{"compound": "orthorhombic VAgK2S4", "space_group": "Fddd", "method": "r2SCAN0", "volume [Å³/atom]": 26, "lab value": "volume = 26.18 Å³/atom (diffraction)"}
{"compound": "cubic Sn2Ir", "space_group": "Fm-3m", "method": "MACE-MPA-0 (a learned potential that was trained on PBE), at its own relaxed structure and not DFT's", "volume [Å³/atom]": 22, "lab value": "volume = 21.22 Å³/atom (diffraction)"}
{"compound": "GdN", "space_group": "Fm-3m", "method": "optB86b-vdW", "volume [Å³/atom]": 15, "lab value": "volume = 15.62 Å³/atom (diffraction)"}
{"compound": "monoclinic WCaSr2O6", "method": "BEEF-vdW", "volume [Å³/atom]": 14, "lab value": "volume = 13.84 Å³/atom (293 K, diffraction)"}
{"compound": "Er2CdS4", "space_group": "Fd-3m", "method": "HSE06+D3", "volume [Å³/atom]": 24, "lab value": "volume = 24.42 Å³/atom (diffraction)"}
{"compound": "orthorhombic PtLa", "space_group": "Cmcm", "method": "PBEsol", "volume [Å³/atom]": 24}
{"compound": "chalcopyrite CuGaTe2", "space_group": "I-42d", "method": "r2SCAN", "volume [Å³/atom]": 27}
{"compound": "monoclinic Na2B8O13", "space_group": "P21/c", "method": "PBE", "volume [Å³/atom]": 11, "lab value": "volume = 10.70 Å³/atom (diffraction)"}
{"compound": "GdSi", "space_group": "Pnma", "method": "HSEsol", "volume [Å³/atom]": 22, "lab value": "volume = 22.12 Å³/atom (diffraction)"}
{"compound": "Heusler Ru2MnGa", "space_group": "Fm-3m", "method": "PBEsol", "volume [Å³/atom]": 13}
{"compound": "orthorhombic Tl3PS4", "space_group": "Pnma", "method": "PBE", "volume [Å³/atom]": 29, "lab value": "volume = 26.53 Å³/atom (diffraction)"}
{"compound": "monoclinic W2YbKO8", "space_group": "C2/c", "method": "revPBE", "volume [Å³/atom]": 14}